According to PET-OMAD-S (machine-learned potential), TaNbN2 in P-6m2 has an E_form of -1.36 eV atom⁻¹. At the vdW-DF-C09 level, BaSc2HfO6 in R32 (remark: doubtful: it includes the strain energy of another functional's geometry) shows an E_form of -3.61 eV atom⁻¹. According to PBEsol+U, spinel LiTi2O4 in Fd-3m (+4.5% biaxial strain in the (001) plane) has an electronic density of states near the Fermi level (within about 0.4 eV) of 0.320 states/eV per atom. At the r2SCAN meta-GGA level, W2MoO9 in P-3m1 (+3% [0001] uniaxial strain, lateral dimensions fixed) (remark: doubtful) shows a strain energy per atom of 12.25 meV atom⁻¹. At the DFT (PBEsol) level, SiWO5 in I4mm shows a density of 4.700 g/cm^3, a mean distance to the closest neighbouring atom of 1.716 Å, an a of 4.912 Å, a c-axis lattice parameter of 8.549 Å and an average nearest-neighbor distance at the 5-coordinate Si site of 1.706 Å. Measurements on unstrained HfO2 (P21/c) find a volume of 11.53 Å³/atom (diffraction). At the DFT (PBE) level, HfO2 in P42/nmc (+1% biaxial strain in the (001) plane) shows a cell volume per atom of 11.5 Å^3/atom. According to DFT (PBE), Au3In4Sn2 in P-3m1 (under uniaxial strain of +0.75% in the [0001] direction) has a calculated E_gap of 0.00 eV. At the DFT (PBE) level, W2Si3 in Fmmm shows an E_form of 0.27 eV atom⁻¹. According to HSE06@PBE, NaZnHBr2 in Pmmm (P = 15 GPa) has a calculated minimum direct band gap of 3.458 eV. According to rev-vdW-DF2, CrVTe4 in P2/m (+1.8% shear strain between [010] and [001]) has an electronic density of states near the Fermi level (within about 0.2 eV) of 0.739 states/eV per atom, a spin polarisation near the Fermi level of 67.80 %, a largest on-site spin moment of 2.682 Bohr magnetons, a strain energy per atom of 0.657 meV atom⁻¹ and a shear stress component of 0.447 GPa. At the DFT (PBEsol) level, HfZr2TiN4 in Pmm2 (under uniaxial strain of +1% in the [100] direction) shows an electronic density of states near the Fermi level (within about 0.2 eV) of 0.287 states/eV per atom. According to GFN1-xTB (tight binding), Bi8Se3Te in P3m1 (remark: doubtful: it relaxed to a cell whose proportions differ from the given one's by over 8%) has a cell volume per atom of 29.2 Å^3/atom. According to PET-MAD-S 1.6 (machine-learned potential), SnSi6C7 in R3m has an elastic stiffness constant C44 of 128.0 GPa, a νH of 0.190, a hardness (Vickers, empirical estimate) of 23.20 GPa, a longitudinal wave velocity of the polycrystalline aggregate of 10.09 km/s, an aggregate shear-wave velocity VS of 6.240 km/s and a Debye temperature ΘD from the average sound velocity of 916.8 K. According to PET-MAD-S 1.6 (machine-learned potential), CsKTeCl6 in F-43m (under uniaxial strain of -1% in the [110] direction) has a cell volume per atom of 30.8 Å^3/atom. According to PBE+D4, a 2D sheet of In3Al2GaSe4Te2 (+3% uniaxial strain along the shortest lattice vector) has a calculated minimum direct band gap of 1.655 eV. At the RPBE level, PbSnPSb in R3m shows a hole effective mass (harmonic mean over directions) of 0.275 m0. At the DFT (PBEsol) level, SnGeSi10 in Cm (remark: doubtful: the gap is so narrow that the bands may be inverted) shows an average electron effective mass of 0.30 m0. At the DFT (PBEsol) level, GeWO5 in I4mm (at 3 GPa) shows a cell volume per atom of 15.7 Å^3/atom. According to LAK, LiAgCSe3 in Cc has a hole effective mass (harmonic mean over directions) of 0.883 m0. Experiment gives unstrained Te (P3121) a volume of 33.94 Å³/atom (diffraction). According to PET-MAD-S 1.6 (machine-learned potential), trigonal tellurium in P3121 ((0001) plane strained biaxially by -1%) has a cell volume per atom of 36.1 Å^3/atom. According to DFT (PBE), Pb6SeS5 in C2/m ((010) plane strained biaxially by -0.75%) has a cell volume per atom of 27.3 Å^3/atom. According to DFT (PBEsol), GaAlAsSb in R3m (under biaxial strain of +3% in the (0001) plane, other dimensions fixed) (remark: doubtful: the gap is so narrow that the bands may be inverted) has a hole effective mass (harmonic mean over directions) of 0.071 m0. At the DFT (PBEsol) level, FeMnB8 in P2/m shows an E_form of -0.27 eV atom⁻¹. At the HSE06@PBE level, SnSi5C6 in P3m1 ((10-10) plane strained biaxially by -1.5%) shows a calculated E_gap of 1.62 eV.